- tetragonal Pt$_3$Al [P4/mbm]: TM ΔH$_f$ -0.7 eV atom⁻¹ [measured: formation enthalpy = -280 kJ/mol (quoted from the de Boer 1988 and Pretorius 1991 compilations)]
- Pb2AlNbO6 [Fm-3m], Bi substituting for Pb, 1 in 8: DFT-PBEsol theoretical largest gap near E$_F$ 2.288 eV, theoretical E$_{LUMO}$ − E$_{HOMO}$ 0.000 eV
- ScAuAg [I4mm]: DFT-PBEsol lowest zone-center optical phonon frequency (negative if imaginary) 115.0 1/cm
- VCr$_5$ [Cmmm]: MACE-MPA-0 (machine-learned potential) ΔH$_f$ 0.0 eV atom⁻¹
- Hf$_6$PtSn [Pm$\bar{3}$], neutral $\mathrm{Hf_{Pt}}$ center, 32-atom supercell, elemental reference states: optB88-vdW (remark: doubtful: it includes the strain energy of another functional's geometry) formation energy E$_f$ 3.4 eV
- Cs$_2$CaI$_4$ [I4/mmm], $\mathrm{Se_{I}}$ center (2-fold site), 1 in every 20 substituted: DFT-HSE06 total magnetization of the cell 1 μB, maximum site-projected spin moment 0.515 μB
- La3Zn2 [I4/mmm], (001) surface, 9.5 Å film: DFT (LDA) (remark: doubtful: it includes the strain energy of another functional's geometry) specific surface energy 0.8 J m⁻²
- OsTlO$_3$ [R$\bar{3}$], (10$\bar{1}$1) facet, 9.0 Å thick layer: DFT-r2SCAN electron affinity 3.6 eV
- Ta$_2$NiGe [P2$_1$/m], (001) facet, 13.1 Å thick layer: DFT-HSE06 theoretical bandgap energy 0.0 eV
- YSc$_4$ [I4/mmm]: r²SCAN+SOC V/N 27 A^3/atom
- WRu$_{12}$ [Im$\bar{3}$]: DFT-PBEsol Poisson's ratio (Voigt–Reuss–Hill average) 0.374, polycrystalline longitudinal sound velocity 5.820 km/s, transverse sound velocity v$_t$ of the polycrystalline aggregate 2.610 km/s, Debye temperature from elastic constants 363.6 K
- Be6NiZn [R-3m], (11-20) surface, 7.3 Å film: r²SCAN+rVV10 work function φ 5.1 eV
- WV$_2$IrO$_8$ [Imm2], (100) facet, 9.8 Å thick layer: DFT-PBEsol work function φ 5.2 eV
- rock-salt calcium oxide, $\mathrm{Ge_{O}}$ center, 1 in every 27 substituted: DFT-HSE06 total magnetization of the cell 2 μB, maximum site-projected spin moment 0.874 μB
- keithconnite (Pd$_{20}$Te$_7$), $\mathrm{B_{Te}}$ center (12-fold site), 1 in every 7 substituted: DFT-HSE06 ΔE$_{sub}$ 2.3 eV
- AuCuSn$_2$ [P$\bar{3}$m1], (10$\bar{1}$0) facet, 11.0 Å thick layer: HSEsol work function φ 4.5 eV